When MnCuTlS2 (space group I-4m2) is calculated with r2SCAN meta-GGA, the calculated E_g (direct) is 1.52 eV and the calculated band gap including spin-orbit coupling is 1.19 eV. We ran HSE06 hybrid DFT on Ni2CoV3P6O24 (space group P1) and found that its calculated E_g (direct) is 1.40 eV. We ran HSE06 hybrid DFT on CuSiF6·4H2O (space group P21/c) and found that its calculated E_g (direct) is 5.13 eV. When CdGa4As4S (space group R3m) is calculated with HSE06 hybrid DFT, the calculated E_g (direct) is 1.24 eV, the calculated band gap including spin-orbit coupling is 1.13 eV and the calculated min. direct gap (incl. SOC) is 1.13 eV. We ran HSE06 hybrid DFT on YAuSnSe3 (space group Pnma) and found that its calculated E_g (direct) is 1.26 eV, its calculated band gap including spin-orbit coupling is 0.47 eV and its calculated min. direct gap (incl. SOC) is 1.23 eV. We ran r2SCAN+U on rosiaite-type manganese antimonate and found that its calculated E_g (direct) is 2.06 eV and its calculated band gap including spin-orbit coupling is 2.07 eV. Experimentally, MnSb2O6 (P321) has a band gap of 1.78 eV (nanostructure, photoacoustic spectroscopy). We ran HSE06 hybrid DFT on MnNaAs (space group P4/nmm) and found that its calculated E_g (direct) is 1.83 eV. We ran r2SCAN meta-GGA on Rb2CeUN4 (space group P2/m) and found that its calculated E_g (direct) is 1.36 eV and its calculated band gap including spin-orbit coupling is 1.04 eV.